Hf1 N2 Ti1 (P4/mmm, no. 123), +3% biaxial strain in the (001) plane; LAK; V/N: 11.4 Å^3/atom
CuO (P42/mnm); LDA; V/N: 11.2 Å^3/atom; vs measured: CuO (C2/c): volume = 10.13 Å³/atom (diffraction)
Ru1 Si1 Sm1 (P4/nmm, no. 129); PBEsol; V/N: 19.7 Å^3/atom; vs measured: volume = 19.50 Å³/atom (diffraction)
Co2PtCu4 (R3m), -2.4% biaxial strain in the (0001) plane; EAM (force field); V/N: 11.7 Å^3/atom
Al1 As1 In1 Sb1 (R3m, no. 160); PBE; V/N: 29.8 Å^3/atom
cubic CsPbBr3 (Pm-3m), -1.5% uniaxial strain along [110]; PBEsol; V/N: 40.2 Å^3/atom; vs measured: unstrained CsPbBr3 (Pm-3m): volume = 40.45 Å³/atom (diffraction)
Ba1 Si2 (P6/mmm, no. 191), at 0.5 GPa; PBE; V/N: 25.3 Å^3/atom; vs measured: Ba1 Si2 (P6/mmm) at ambient pressure: volume = 26.87 Å³/atom (diffraction)
Ga1 P1 (P4/mmm, no. 123); PBEsol; V/N: 15.8 Å^3/atom; vs measured: Ga1 P1 (F-43m): volume = 20.24 Å³/atom (diffraction)
wurtzite MgTe (P63mc), -1.2% biaxial strain in the (0001) plane; r2SCAN+D3(BJ); V/N: 32.7 Å^3/atom; vs measured: unstrained MgTe (P63mc): volume = 32.42 Å³/atom (diffraction)
Cd1 Pb1 Se1 Te1 (P-6m2, no. 187); vdW-DF-C09; V/N: 37.5 Å^3/atom
CH (P-3m1); PBE+D3(BJ); V/N: 6.3 Å^3/atom
HfZrGeSiO8 (I-4), +2.25% uniaxial strain along [100]; PET-MAD-S 1.6+D3(BJ) (machine-learned potential); V/N: 10.1 Å^3/atom